Simulation summary

Sn₂HfZrO₆ [P4/mmm]; DFT (r2SCAN); volume 14.1 Å³/atom
PdAuSn₈ [C222], -3% biaxial strain in the (100) plane; PET-OMAD-S (machine-learned potential); volume 23.4 Å³/atom
MgCdSSe [Pmm2]; PET-OMat-S (machine-learned potential); volume 26.4 Å³/atom
As2Se3 [P21/c]; PBE+D3(BJ); volume 24.1 Å³/atom; vs measured: volume = 25.62 Å³/atom (diffraction)
Ga₆Al₂TeSe₇ [P3m1]; r2SCAN+D3(BJ); volume 25.3 Å³/atom
fcc In; MACE-MPA-0 (machine-learned potential); volume 27.2 Å³/atom; vs measured: In (I4/mmm): volume = 26.02 Å³/atom (diffraction)
Cd₂TeS [Cm]; Stillinger-Weber (force field); volume 29.1 Å³/atom
orthorhombic FeSe [Cmme], +1.5% biaxial strain in the (001) plane; rVV10; volume 19.7 Å³/atom; vs measured: unstrained FeSe (P4/nmm): volume = 19.66 Å³/atom (295 K, diffraction)